First-principles data

formula & symmetry & system & expt. & method & remark & result \\
\hline
Ti3Nb3Al10 & Cmmm & neutral Ti vacancy (next to 8 Al and 4 Ti), 32-atom cell & - & r2SCAN+rVV10 & - & N(E) within ~0.4 eV of E$_F$ 0.530 states/eV per atom \\
tetragonal InFe$_2$Hf$_3$ & #123 & neutral native Hf interstitial, 24-atom cell, from the pure elements & - & MS-B86bl & doubtful: it includes the strain energy of another functional's geometry & formation enthalpy 7.25 eV \\
ilmenite-type SnCdO$_3$ & - & Si atom occupying an O lattice site, 1 in 24 & - & PBEsol & - & energy of substitution 4.91 eV \\
HfPt2S2Se4 & C2/m & - & - & rVV10 & without LO-TO splitting & highest optical phonon frequency at Γ 304 cm-1 \\
tetragonal Zn$_4$Y$_3$Sr & #123 & La atom occupying a Sr lattice site, 1 in 4 & - & PBEsol & - & energy of substitution -0.41 eV \\
rhombohedral NiSrF$_6$ & #166 & - & volume 12.02 Å³/atom (diffraction) & PET-OMAD-S (machine-learned potential) & - & cell volume per atom 12.1 A^3/atom \\
tetragonal SnNi$_2$Pu$_2$ & #127 & - & - & HISS & not the ground state & net magnetic moment μ 2.11 μB/atom \\
cubic TaHoBa$_2$O$_6$ & #225 & - & - & PBEsol & - & cell length a 8.401 Å; mass per unit volume 8.027 g/cc; average nearest-neighbor distance 2.208 Å; minimum interatomic distance 1.989 Å \\
orthorhombic H$_2$NiC$_2$N$_4$ & #58 & Sb atom occupying a Ni lattice site, 1 in 4 & - & DD-RSH-CAM & doubtful & computed largest eigenvalue gap in the neighborhood of the Fermi level 1.927 eV \\
TaPt3Ni & C2/c & (110) surface, 8.5 Å film & - & SOGGA & - & N(E) within ~0.2 eV of E$_F$ 0.940 states/eV per atom \\
tetragonal Cu$_9$Ag & #83 & - & - & SevenNet-l3i5 (machine-learned potential) & - & wavenumber of the lowest-lying optical phonon at the Brillouin zone centre (negative if imaginary) 100.6 cm-1 \\
trigonal PtRh$_2$Mg$_6$ & #164 & Cu atom occupying a Rh lattice site, 1 in 8 & - & r2SCAN+rVV10 & - & N(E) within ~0.4 eV of E$_F$ 0.341 states/eV per atom \\
SnN2 & Pa-3 & (001) surface, 7.6 Å film & - & HSE06 & - & electron affinity (EA) 3.45 eV \\
AlCo$_2$Mn & - & (110) slab, about 10 Å thick, with Si for the outermost Al & - & HSE06 & - & computed electronic band gap 0.00 eV \\
FeWO4Cl & P4/nmm & sheet, 1 layer & - & r2SCAN & not the ground state & VBM depth below vacuum 8.43 eV \\
CuAgLa$_2$ & - & (110) slab, about 8 Å thick, with Au for the outermost Ag & - & optB88-vdW & - & vacuum work function 2.43 eV \\
Zn3S2Se & Cmc21 & (110) surface, 3.8 Å film & - & vdW-DF2 & - & electron affinity (EA) 3.76 eV \\
triclinic HgTi$_2$Cl$_4$ & #2 & S atom occupying a Cl lattice site (site 2 of 2), 1 in 16 & - & LDA & doubtful: it includes the strain energy of another functional's geometry & energy of substitution 1.06 eV \\
hexagonal RhSr$_3$N$_3$ & #176 & neutral missing Rh atom, 28-atom cell, from the pure elements & - & LDA & doubtful: it includes the strain energy of another functional's geometry & formation enthalpy 3.79 eV \\
monoclinic Ga$_4$In$_3$P$_5$As$_2$ & #8 & neutral antisite Ga on the As sublattice (next to 4 Ga), 42-atom cell & - & PBEsol & doubtful: it relaxed to a cell whose proportions differ from the given one's by over 8% & net magnetic moment of the simulation cell (spin only) 0.192 μ_B; largest atomic spin magnetic moment 0.035 μ_B \\
CaY3Bi4 & P2/c & - & - & PBEsol & - & N(E) within ~0.4 eV of E$_F$ 0.415 states/eV per atom; Voigt–Reuss–Hill shear modulus 23.15 GPa; Young's modulus (Voigt–Reuss–Hill average) 60.42 GPa; ν (Hill average) 0.305; isotropic aggregate V$_P$ 3.282 km s⁻¹; isotropic aggregate V$_S$ 1.738 km s⁻¹ \\
tetragonal RhMnZr$_2$ (110) & #123 & 6.8 Å film & - & MACE-MPA-0 (machine-learned potential) & - & surface energy 1.72 J/m2 \\
hexagonal Ti$_5$Si$_3$ & #193 & C atom occupying a Si lattice site, 8.33% C & - & optPBE-vdW & - & N(E) within ~0.4 eV of E$_F$ 0.757 states/eV per atom \\
AgAsO3 & C2/m & - & - & PBEsol & - & E$_f$ -0.91 eV atom⁻¹ \\
Ti4Cu3Ag3 & Amm2 & - & - & LDA & not the ground state; doubtful: it includes the strain energy of another functional's geometry & E$_f$ 0.06 eV atom⁻¹ \\
hexagonal Ir$_6$MoV & #187 & neutral missing Ir atom (site 2 of 2), 24-atom cell, from the pure elements & - & r2SCAN+SOC & doubtful: it includes the strain energy of another functional's geometry & formation enthalpy 2.66 eV \\
monoclinic AuAsTe & #12 & - & - & PET-MAD-S 1.6 (machine-learned potential) & - & cell volume per atom 24.5 A^3/atom \\
tetragonal BiMgRb & #129 & - & - & SevenNet-0 (machine-learned potential) & - & wavenumber of the lowest-lying optical phonon at the Brillouin zone centre (negative if imaginary) 44.90 cm-1 \\
orthorhombic Ni$_5$V$_3$ & #55 & neutral antisite vanadium on the Ni sublattice (site 3 of 3), 32-atom cell, Ni-rich & - & LDA & doubtful: it includes the strain energy of another functional's geometry & formation enthalpy 1.14 eV \\
MgLaGa2Al & I-4m2 & (100) surface, 8.6 Å film & - & PBEsol & - & surface energy 1.19 J/m2 \\
tetragonal Hg$_4$S$_2$SeTe & #121 & neutral missing Te atom, 32-atom cell & - & r2SCAN & - & computed largest eigenvalue gap in the neighborhood of the Fermi level 0.507 eV; computed occupied-unoccupied gap 0.507 eV \\
kagome-staircase V$_2$Ni$_3$O$_8$ & - & Pt atom occupying a Ni lattice site (site 2 of 2), 1 in 6 & - & r2SCAN+rVV10 & - & energy of substitution 3.80 eV \\